Simulation summary

[r²SCAN] V in Im-3m, Co substituting for V, 1 in 32: ΔE_sub = -0.54 eV
[r²SCAN] orthorhombic KNa2P in Pmmn, orthorhombic (remark: doubtful): orientationally averaged effective hole mass (harmonic average) = 0.471 m_0
[r2SCAN+D3(BJ)-ATM] M'-YTaO4 in P2/c, Mo substituting for Ta, 1 in 4: total spin magnetic moment of the cell = 1 Bohr magnetons
[r²SCAN] L21 MnCo2Al, Ti_Mn center, 1 in 8 (remark: doubtful): N(E) within ~0.4 eV of EF = 0.639 states/eV per atom, spin polarisation in the vicinity of the Fermi level = 30.31 %, total spin magnetic moment of the cell = 29.69 Bohr magnetons, largest on-site spin moment = 2.992 Bohr magnetons
[DFT-LDA] triclinic ZrMo3S7Cl in P1, triclinic, far pair: N(E) within ~0.4 eV of EF = 0.392 states/eV per atom
[r²SCAN] orthorhombic CdHg4S2Se3(010) surface in Imm2, orthorhombic, 8.5 Å film: calculated smallest direct gap = 0.978 eV
[GGA-PBEsol] rhombohedral GaS in R-3m, rhombohedral, Mo_S center, 1 in 14: calculated maximum gap around the Fermi energy = 0.534 eV, calculated E_LUMO − E_HOMO = 0.000 eV [experimental value: GaS (3-layer polytype, R-3m): band gap = 2.55 eV (film, room-temperature photoluminescence)]
[HSEsol] NbMoS2Se2, sheet (remark: doubtful): work function φ = 5.84 eV
[GW (G0W0 from r2SCAN)] monoclinic ZrW2O8 in C2/m, monoclinic: calculated electronic band gap = 5.49 eV [experimental value: ZrW2O8 (P213): band gap = 4.0 eV (powder)]
[r²SCAN] ZrNb3Ta2Au4 in Amm2: N(E) within ~0.4 eV of EF = 0.652 states/eV per atom, Nb2TaAu2–Zr2TaAu2 mixing energy (I4/mmm endmembers as reference) = -1.629 meV/atom
[HSE] tetragonal MnCrPt6 in P4/mmm, tetragonal: calculated electronic band gap = 0.00 eV
[SCAN+rVV10] CsK2At3 in P-3m1, (10-10) surface, 18.1 Å film: EA = 2.03 eV